DFT results

Ti2AgNaRb2O6 (space group C2, No. 5) | MACE-MPA-0 (machine-learned potential) | Hill shear modulus: 19.98 GPa | polycrystalline Young's modulus (Hill): 53.88 GPa | Γ-point frequency of the computational cell's topmost phonon branch: 751.2 1/cm | ν_H: 0.348 | v_L (polycrystal): 4.472 km s⁻¹ | polycrystalline shear wave velocity: 2.157 km s⁻¹
HfSnO4 (space group Cmmm), (010) surface, 3.4 Å film | LDA | WF: 6.1 eV
dhcp Au | PBE | V/N: 18 Å³/atom; vs measured: Au (Fm-3m): volume = 16.96 Å³/atom (diffraction)
GeP, Se_P (site 1 of 3) in a sheet, 1-in-18 replacement | r²SCAN+D3(BJ) (remark: doubtful: it includes the strain energy of another functional's geometry) | substitution energy E_sub: 0.7 eV
Ge2RhVTe6, 2D form | PET-OMat-S (machine-learned potential) | formation energy per atom: -0.2 eV per atom
(100) GeSi3 surface (space group C2/m, No. 12), H-terminated 6.3 Å slab | HSE06@PBE | E_vac − E_VBM: 5.2 eV
Au4Rb3Cs (space group P4/mmm, No. 123), Cd_Au, dopant: Cd, 25% | LDA | cell length a: 5.963 angstrom | c-axis lattice parameter: 7.455 angstrom | average nearest-neighbor distance at the 14-coordinate dopant site: 3.784 angstrom | ΔV/V (per-atom volumes): 7.726 %
SnGe3 (space group P-4m2, No. 115) | rVV10 | mean density of states in a window of roughly ±0.4 eV centred on E_F: 0.113 states/eV per atom | alloy formation energy referenced to the Fd-3m phases of germanium and tin: 37.70 meV per atom